DFT results

Sb2Se3 in #164 by r2SCANh -> heat of formation -0.25 eV per atom; vs experiment: Sb2Se3 (Pnma): formation enthalpy -30.5 kcal/mol (298 K, high-temperature calorimetry)
U2O3 in #164 by r2SCAN meta-GGA -> volume 15.1 Å³/atom
CrBeB in #62 by r2SCAN meta-GGA -> heat of formation -0.30 eV per atom
Mn2FeZn in P4/nmm by r2SCAN meta-GGA -> heat of formation 0.01 eV per atom
2H-BaCoO3 by DFT (PBE) -> maximum on-site magnetic moment 0.76 μ_B, magnetisation μ0M 0.17 T, absolute value of the spin polarization at EF 100 %, energy gain of the FM state over the most stable alternative spin configuration 0.0 meV per magnetic atom; vs experiment: ordered moment 0.53 μB (for Co, by neutron diffraction, on a powder)
Sc3RhN in #129 by r2SCAN meta-GGA -> heat of formation -1.26 eV per atom
K2TlClF4 in P4/mmm by r2SCAN meta-GGA -> heat of formation -2.35 eV per atom
TlF in #129 by DFT (PBE) -> net magnetic moment μ 0.00 Bohr magnetons per atom
ordered Cs1.5Na1.5Sb in #115 by r2SCAN+rVV10 -> ρ_calc 4.10 g cm⁻³, energy above the convex hull of competing phases 54 meV atom⁻¹, E_coh per atom 1.93 eV per atom
MnGa2 in #65 by r2SCAN+rVV10 -> heat of formation -0.14 eV per atom
AgLa2FeO6 in #14 by DFT (PBE) -> net magnetic moment μ 0.00 Bohr magnetons per atom
Ti2MoAl in #139, (001) surface plane by r2SCAN meta-GGA -> γ_surf 2.45 J m⁻²